DFT results

With DFT-HSE06, we obtain for hawleyite (cadmium monosulfide) (at 2 GPa) a calculated bandgap energy of 2.27 eV. Measurements on CdS (sphalerite, F-43m) at ambient pressure find a band gap of 2.42 eV (298 K).

With DFT (LDA), we obtain for pyrite-type platinum diphosphide in #205 a calculated bandgap energy of 1.13 eV.

With DFT (LDA), we obtain for rock-salt NaBr in Fm-3m (at 8 GPa) a calculated bandgap energy of 4.41 eV. In the lab, NaBr (rock-salt, Fm-3m) at ambient pressure shows a band gap of 7.5 eV (approximate).

With HSE06@PBE, we obtain for Al2SeS in #156 a calculated bandgap energy of 1.98 eV.

Calculations on Lu4O3S3 in #8 with HSE06@PBE yield a calculated bandgap energy of 2.91 eV.

With PBE+D3(BJ), we obtain for InGa5Al2Se8 in #156 a calculated bandgap energy of 0.89 eV.

Calculations on PbLaScO4 in #107 with DFT-HSE06 yield a calculated bandgap energy of 2.96 eV.

With DFT-PBEsol, we obtain for β-trisilicon tetranitride in #176 (+1.5% biaxial strain in the (11-20) plane) a calculated bandgap energy of 3.88 eV. Experiment gives unstrained Si3N4 (amorphous) a band gap of 5.0 eV (298 K).

With DFT-PBE, we obtain for ilmenite-type LiTaO3 in R-3 a calculated bandgap energy of 4.41 eV. As measured, LiTaO3 (R3c) has an optical gap of 4.64 eV (single crystal, optical absorption).

Calculations on InGa4P5 in #44 (+1.5% uniaxial strain along [100]) with PBE0@PBE yield a calculated bandgap energy of 2.56 eV.

With GW (G₀W₀@PBE), we obtain for SiSn in P-6m2 a calculated bandgap energy of 0.66 eV.

Calculations on Li7NbO6 in #146 with HSE06@PBE yield a calculated bandgap energy of 5.82 eV.